First-principles data

- LiH (Fm-3m): DFT (r2SCAN) ν (Hill average) 0.069, vL (polycrystal) 11.09 km/s, polycrystalline transverse sound velocity 7.545 km/s, Debye temperature derived from elastic moduli 1228 K [lab value: Poisson's ratio 0.106 (isotropic average of measured elastic constants), longitudinal speed of sound 10.15 km/s (polycrystal, 298 K, 7Li isotope, Voigt average of single-crystal constants, ultrasound), transverse speed of sound 6.83 km/s (polycrystal, 298 K, 7Li isotope, Voigt average of single-crystal constants, ultrasound), Debye temperature 936 K (0 to 298 K, calorimetric, average over temperature range)]
- PdFe (R-3m): MACE-MPA-0 (machine-learned potential) K0 164 GPa
- In₄GaN₂As₃ (R3m, No. 160): PET-OMat-S (machine-learned potential) second-order elastic constant C11 52.83 GPa, second-order elastic constant C12 71.74 GPa, second-order elastic constant C13 42.30 GPa, second-order elastic constant C33 130.8 GPa, second-order elastic constant C44 22.68 GPa
- HfSnTe4 (Imma): PET-OMAD-S (machine-learned potential) volume per atom 31 Å³ per atom
- Hf₃CN₂ (P2/m, No. 10), +3% biaxial strain in the (100) plane: DFT (r2SCAN) volume per atom 12 Å³ per atom
- chalcopyrite cadmium germanium diarsenide (I4̄2d, No. 122): DFT (r2SCAN) temperature of fusion (T_fus) 950.9 K [lab value: melting point 668 °C, or 941 K (or peritectic or liquidus temperature)]
- MnHgS2 (P3m1): DFT-PBEsol (remark: not the ground state) volume per atom 23 Å³ per atom
- RhCu (P6̄m2, No. 187): PBE+SOC total magnetic moment per atom 0.0 Bohr magnetons per atom
- SbTaAs2I2 (P-6m2): PBE+D3(BJ) cell length a 3.878 Å, length of lattice vector c 12.93 Å, volumetric mass density 6.966 g/cm^3, average nearest-neighbor distance 2.891 Å
- ordered InCl₀.₅Br₀.₅, 2D slab, +3% biaxial strain in its plane: DFT (r2SCAN) (remark: doubtful) E_vac − E_VBM 5.4 eV
- InAlN2 (P3m1): DFT-PBE conduction-band effective mass 0.12 mₑ
- CSi3 (R3m): SevenNet-0 (machine-learned potential) volume per atom 14 Å³ per atom
- ordered SnS₁.₅Se₀.₅ (Imm2, No. 44), -0.75% biaxial strain in the (001) plane: PBE+D3(BJ) calculated minimum direct band gap 0.512 eV
- ordered Hf₀.₅Ti₀.₅O₂ (I4̄m2, No. 119), at 5 GPa: hybrid DFT (HSE06) calculated minimum direct band gap 4.144 eV
- HfZrTi2Si8 (C222), +3.6% shear strain between [100] and [001]: LAK electronic density of states near the Fermi level (within about 0.4 eV) 0.308 states/eV per atom
- InGaAl2O6 (Cm): HSE06@PBE (remark: doubtful: the step to a band edge, which was taken from another method's bands, may not hold here) calculated energy band gap 3.8 eV